First-principles data

We ran LDA on tetragonal Ba2CaRuSe6 (I4/m) and found that its total magnetic moment per atom is 0.03 μB/atom.
When ScTi2Cr3 (P4/mmm) is calculated with rMS-RPBEl (remark: doubtful), the total magnetic moment per atom is 0.00 μB/atom.
We ran PBEsol on tetragonal Mn4HgO5 (I4/m) (ferromagnetic) and found that its total magnetic moment per atom is 1.91 μB/atom.
When cubic MnRhPdGa (F-43m) is calculated with r2SCAN, the total magnetic moment per atom is 1.18 μB/atom.
We ran HSE06 on Co4PdCu (P-6) (-0.8% uniaxial strain along [11-20]) (remark: doubtful: the cells may be in different spin or electronic states, so their differences needn't come from the stated change) and found that its total magnetic moment per atom is 1.39 μB/atom.
When TiMnO3-II ((0001) in-plane biaxial strain of -1.6%) is calculated with r2SCAN, the total magnetic moment per atom is 0.00 μB/atom.
When CePt2Zn3 (P6/mmm) (-1% biaxial strain in the (0001) plane) is calculated with r2SCAN, the total magnetic moment per atom is 0.15 μB/atom.
When cubic PuAl2 (Fd-3m) is calculated with optB86b-vdW+SOC (remark: not the ground state), the total magnetic moment per atom is 1.66 μB/atom.
When orthorhombic MnCoB2 (Pmc2_1) (at p = 2 GPa) is calculated with HSE06 (remark: doubtful: the cell isn't fully relaxed), the total magnetic moment per atom is 1.18 μB/atom. In experiments on Co0.5Mn0.5B (alloy, Pnma) at ambient pressure, the saturation moment per atom is 0.4245 μB (VSM).
We ran PBEsol on tetragonal Co6AlGa (P4/mmm) ((110)-plane biaxial strain: +1.5%, cell clamped out of plane) and found that its total magnetic moment per atom is 0.92 μB/atom.
We ran SCAN+rVV10 on V2RuNi2Si4 (P3m1) and found that its total magnetic moment per atom is 0.17 μB/atom.
We ran optB88-vdW on rhombohedral Sc2NiGaO6 (R3) (at the lattice parameters of Sc2NiAlO6) and found that its total magnetic moment per atom is 0.10 μB/atom.
We ran HSE06 on monoclinic AgNiF4 (P2_1/c) (parallel spins) and found that its total magnetic moment per atom is 0.17 μB/atom.
We ran PBEsol on orthorhombic TiHf2NbO8 (C222) and found that its total magnetic moment per atom is 0.02 μB/atom.
When triclinic C6H14CuN4O12 (P-1) is calculated with HSE06+D3(BJ), the total magnetic moment per atom is 0.03 μB/atom.
We ran r2SCAN on hexagonal UCuSb (P6_3/mmc) and found that its total magnetic moment per atom is 1.04 μB/atom.
We ran PBEsol+SOC on wolframite NiWO4 and found that its total magnetic moment per atom is 0.33 μB/atom.
We ran r2SCAN+SOC on MnCu3Zn4 (P4/mmm) (-0.75% biaxial strain in the (100) plane) and found that its total magnetic moment per atom is 0.39 μB/atom.
We ran HSE03 on tetragonal Co3Pt4Cu (P4/mmm) and found that its total magnetic moment per atom is 1.00 μB/atom.
We ran r2SCAN+rVV10 on trigonal Mo3VSe3Te5 (P3m1) and found that its total magnetic moment per atom is 0.08 μB/atom.
When monoclinic FeO2Cl (C2/m) is calculated with r2SCAN, the total magnetic moment per atom is 0.00 μB/atom.
When monoclinic Mn2VS4 (C2/m) is calculated with TM, the total magnetic moment per atom is 0.79 μB/atom.
When trigonal Co3AgCu2 (P3m1) is calculated with LDA, the total magnetic moment per atom is 0.81 μB/atom.
We ran HSE06 on Ba3FeNb2O9 (P-3m1) and found that its total magnetic moment per atom is 0.27 μB/atom.
When tetragonal InMnRh2 (P4/mmm) is calculated with SCAN, the total magnetic moment per atom is 1.14 μB/atom.
When trigonal TaFeTe2 (P3m1) (parallel spins) is calculated with HSE06+D3(BJ), the total magnetic moment per atom is 0.25 μB/atom.
We ran PBEsol on CsCrTeO6 (P312) (at 5 GPa) and found that its total magnetic moment per atom is 0.11 μB/atom.
We ran HSE06 on tetragonal Ta7Co (I4/mmm) and found that its total magnetic moment per atom is 0.07 μB/atom.
We ran r2SCAN on orthorhombic MgLa2Co2 (Cmmm) (uniaxial [001] strain of -2.4%) and found that its total magnetic moment per atom is 0.40 μB/atom.
When orthorhombic IrRh2Fe3Pd2 (Fmmm) is calculated with r2SCAN, the total magnetic moment per atom is 1.42 μB/atom.
When orthorhombic FeWO4Cl (Pmmn) (parallel spins) is calculated with rev-vdW-DF2, the total magnetic moment per atom is 0.71 μB/atom.
We ran EV93 on cubic Fe2Pt (Fd-3m) (uudd state) and found that its total magnetic moment per atom is 0.00 μB/atom.